## monoclinic SiSeS in P2/m
rVV10 results
cell volume per atom: 20.5 A^3/atom

## trigonal Zn6S3Se2Te in P3m1, +0.75% biaxial strain in the (0001) plane
SevenNet-l3i5+D3(BJ) (machine-learned potential) results
cell volume per atom: 22.2 A^3/atom

## trigonal InRbAsH in P3m1
WC results
cell volume per atom: 25.6 A^3/atom

## monoclinic HfCl2I2 in P2/c
LDA results
cell volume per atom: 30.8 A^3/atom

## γ′-Co3Ta
HSE12 results
cell volume per atom: 11.5 A^3/atom
lab value: volume = 12.36 Å³/atom (diffraction)

## tetragonal NiSc2Mg2 in I4/mmm, +2% biaxial strain in the (001) plane
MACE-MPA-0 (machine-learned potential) results
cell volume per atom: 20.8 A^3/atom

## HfZrH4 in P4/mmm
PBEsol results
cell volume per atom: 8.7 A^3/atom

## HfW2O8 in P-3m1, -1.6% biaxial strain in the (0001) plane
r2SCAN+D3(BJ)-ATM+SOC results
cell volume per atom: 16.2 A^3/atom

## Ga3AlN3Sb in P3m1
r2SCAN results
cell volume per atom: 15.3 A^3/atom

## orthorhombic In2S in Cmcm
HSE12s results
cell volume per atom: 24.7 A^3/atom

## rhombohedral AlIn5As6 in R3
r2SCAN results
cell volume per atom: 27.4 A^3/atom

## Cs3KAu2AsP in Pm, -2% biaxial strain in the (001) plane
PBEsol results
cell volume per atom: 32.4 A^3/atom

## hexagonal ZrHfSbN in P-6m2
r2SCAN results
cell volume per atom: 17.2 A^3/atom

## Y2CO in R-3m
BEEF-vdW results
cell volume per atom: 15.5 A^3/atom

## cubic BeTe in F-43m
HSE06 results
cell volume per atom: 22.3 A^3/atom

## hexagonal InPdTi4C2 in P-6m2
PET-OMAD-S (machine-learned potential) results
cell volume per atom: 13.7 A^3/atom

## tetragonal CaMgTe2 in P4/mmm
PBEsol results
cell volume per atom: 28.7 A^3/atom

## chalcopyrite CuBSe2, -1.5% uniaxial strain along [001]
CAM-B3LYP results
cell volume per atom: 17.2 A^3/atom

## rhombohedral ordered In0.75Al0.25Bi in R3m
LDA+SOC results
cell volume per atom: 35.7 A^3/atom

## trigonal Mo3TiN4 in P-3m1
r2SCAN results
cell volume per atom: 9.9 A^3/atom

## cubic NbHf in Fd-3m
MS0 results
cell volume per atom: 19.3 A^3/atom

## tetragonal SnPt2Rh in P4/mmm
r2SCAN+rVV10 results
cell volume per atom: 15.7 A^3/atom

## rhombohedral In3BP3As in R3m
HSEsol results
cell volume per atom: 22.2 A^3/atom

## Rb2Sc2F4Br3Cl in I4mm, -4.5% biaxial strain in the (001) plane
PBEsol results
cell volume per atom: 22.7 A^3/atom